Calculated properties

| Crystal | Symmetry | Functional | Average volume per atom [Å³ per atom] | experimental value |
|---|---|---|---|---|
| Mn3O4 (trimanganese tetroxide) | C2/m | r2SCAN+U | 11.2 | Mn3O4 (I41/amd): volume = 11.16 Å³/atom (diffraction) |
| Li3Pm2DySe6 | C2/m | r2SCAN | 24.1 | - |
| Pd5Au2In | I4/mmm | r2SCAN | 16.0 | - |
| La2Rh3PdP4 | P-4m2 | r2SCAN | 17.2 | - |
| La5CoIn | P4/mmm | r2SCAN | 30.4 | - |
| TlAlV2O8 | C2/m | r2SCAN | 12.6 | - |
| PbIrBr6 | C2/m | r2SCAN+rVV10 | 32.9 | - |
| SrAg2GaAl | P4/nmm | r2SCAN | 22.0 | - |
| AmIBr | Pnma | r2SCAN+rVV10 | 31.4 | - |
| Rh2SnP | Pmmn | r2SCAN | 16.4 | - |
| Cs2MoO2F4 | Cmc21 | r2SCAN | 19.0 | - |
| BaMgBiH | P3m1 | r2SCAN+rVV10 | 26.4 | - |
| Sn6TeSe3S2 | C2/m | r2SCAN+rVV10 | 27.2 | - |
| CuSbS | Pnma | r2SCAN | 22.5 | - |
| C5H8N4O6 | P-1 | r2SCAN+rVV10 | 8.9 | volume = 9.57 Å³/atom (150 K, diffraction) |
| SrIrSi2 | Cmcm | r2SCAN | 19.6 | - |
| In2PaVO8 | Cmmm | r2SCAN | 12.6 | - |
| Pd2Cu4Au3 | C2/m | r2SCAN | 14.3 | - |
| RbH2SI | Pmma | r2SCAN+rVV10 | 30.8 | - |
| La2Pd4As3P | P-4m2 | r2SCAN | 19.3 | - |
| MnIn2PuO8 | Cmmm | r2SCAN | 12.3 | - |
| V6CoNi | Pm-3 | r2SCAN | 12.4 | - |
| BaIn2Si3O10 | P21/m | r2SCAN | 12.8 | - |
| YCuAu | Cmcm | r2SCAN | 19.6 | - |